{"compound": "In1 P1 (10-10)", "space_group": "#194", "system": "d_slab = 13.4 Å", "method": "GGA-PBE", "density of states N(E) averaged over approximately EF ± 0.2 eV [states/eV per atom]": 0.473}
{"compound": "Ni1 S5 Ta2", "space_group": "#63", "system": "two-dimensional (2D) nanosheet, 2-layer stack", "method": "PBE+D3(BJ)", "workfunction [eV]": 5.50}
{"compound": "Ga1 P1", "method": "GGA-PBE", "computed largest gap near EF [eV]": 1.591, "computed gap between the highest occupied and lowest unoccupied levels [eV]": 1.591, "experiment": "band gap 2.26 eV (300 K)"}
{"compound": "ZrSiC2", "space_group": "P63mc", "method": "GGA-PBEsol", "length of lattice vector a [Å]": 3.283, "lattice constant c [Å]": 11.22, "mass per unit volume [g/cm3]": 4.542, "mean distance to the closest neighbouring atom [Å]": 1.970, "shortest interatomic distance [Å]": 1.897}